Simulation summary

MACE-MPA-0 (machine-learned potential) predicts that PtW5 in Cmmm has a polycrystalline shear modulus in the Voigt-Reuss-Hill approximation of 71.04 GPa, an E_VRH of 196.0 GPa, a ν (Hill average) of 0.380, a polycrystalline longitudinal sound velocity of 4.337 km/s, a shear sound speed (polycrystalline) of 1.910 km/s and a Debye temperature from elastic wave velocities of 255.6 K.
DD-PBE0 predicts that ordered In0.2Al0.8Sb in R3m has a calculated direct gap E_g,dir of 1.294 eV.
GGA-PBEsol gives Au5Cu in P4/mmm a lowest Γ-point phonon frequency excluding acoustic modes (imaginary reported as negative) of 39.35 cm^-1.
When unstrained Co3ScB2 (P6/mmm) is measured, the volume is 10.27 Å³/atom (diffraction). MACE-MPA-0 (machine-learned potential) gives Co3ScB2 in P6/mmm (+3% strain applied along the [11-20] axis) a volume of 10.3 Å3/atom.
GGA-PBEsol gives ordered Cd0.8Mg0.2Se0.8Te0.2 in Imm2 (remark: without LO-TO splitting) a highest Γ-point phonon frequency of 289 cm^-1.
r2SCAN meta-GGA gives half-Heusler NbRuSb in F-43m (remark: without LO-TO splitting) a highest Γ-point phonon frequency of 229 cm^-1.
HSE06 hybrid DFT gives Ca4PBiO in I4mm a calculated band gap of 1.81 eV.
PBEsol+DMFT predicts that Fe3Si in Fm-3m (-2.4% strain applied along the [001] axis) has a maximum long-time d-shell magnetic moment in the paramagnetic phase of 2.337 μ_B and a largest unscreened (instantaneous) d-shell local moment of 2.605 μ_B.
GGA-PBEsol predicts that ordered In0.8Al0.2As0.2Sb0.8 in R3m (remark: without LO-TO splitting) has a highest Γ-point phonon frequency of 307 cm^-1.
vdW-DF-C09 predicts that ordered GeS1.25Se0.75 in Pm (remark: doubtful: it includes the strain energy of another functional's geometry) has an E_f of -0.32 eV per atom.
r2SCAN meta-GGA gives Hf2SiO in P63/mmc a calculated band gap of 0.00 eV.
HSE12s predicts that rutile VO2 (pressurized to 2.5 GPa) has a maximum local spin moment of 0.881 μ_B.